| compound | space group | theory | result | observed |
|---|---|---|---|---|
| hexagonal Li2Mg2S3 | P6_3/mmc, No. 194 | HSE06+D3 | calculated minimum direct band gap 5.14 eV; theoretical density 2.43 g/cc; energy relative to competing phases 29 meV/atom | - |
| rhombohedral Li2YScC2 | R3m, No. 160 | hybrid DFT (HSE06) | calculated minimum direct band gap 1.56 eV | - |
| CaYbSe2 | R-3m | hybrid DFT (HSE06) | calculated minimum direct band gap 1.71 eV; calculated E_g^SOC 1.01 eV; theoretical density 5.84 g/cc; energy relative to competing phases 0 meV/atom | - |
| monoclinic Ca2InGa2Si3O12F | P2_1/m, No. 11 | hybrid DFT (HSE06) | calculated minimum direct band gap 5.59 eV | - |
| LiBeAs | P4/nmm | hybrid DFT (HSE06) | calculated minimum direct band gap 1.92 eV | - |
| monoclinic NaAcO2 | P2_1/c, No. 14 | hybrid DFT (HSE06) | calculated minimum direct band gap 4.71 eV; calculated E_g^SOC 4.62 eV | - |
| CrTaO4 | Imma | r²SCAN+U | calculated minimum direct band gap 1.89 eV | CrTaO4 (alloy, P42/mnm): band gap = 2.82 eV (UV-vis diffuse reflectance) |
| Bi2SnTe4 | R-3m | hybrid DFT (HSE06) | calculated minimum direct band gap 0.80 eV | - |
| tetragonal Cd2NiO4 | P4_122, No. 91 | r²SCAN+U | calculated minimum direct band gap 1.18 eV | - |
| Sn3Te2Se | Pnma | hybrid DFT (HSE06) | calculated minimum direct band gap 0.85 eV | - |
| FeIrSb5Te | C2/m | DFT (r2SCAN) | calculated minimum direct band gap 0.24 eV | - |
| trigonal Ga2As2H2ICl | P3m1, No. 156 | HSEsol | calculated minimum direct band gap 1.30 eV; calculated E_g^SOC 0.96 eV; theoretical density 4.14 g/cc; energy relative to competing phases 24 meV/atom | - |
| monoclinic K2Hf3O6(O2) | C2/m, No. 12 | HSEsol | calculated minimum direct band gap 3.86 eV; theoretical density 5.74 g/cc; energy relative to competing phases 50 meV/atom | - |
| ludwigite-type Cu2FeO2(BO3) | - | r²SCAN+U | calculated minimum direct band gap 1.20 eV | - |
| monoclinic CsInAs4 | C2, No. 5 | hybrid DFT (HSE06) | calculated minimum direct band gap 1.71 eV | - |
| orthorhombic Cs2HfWB2O9 | C222_1, No. 20 | hybrid DFT (HSE06) | calculated minimum direct band gap 5.69 eV | - |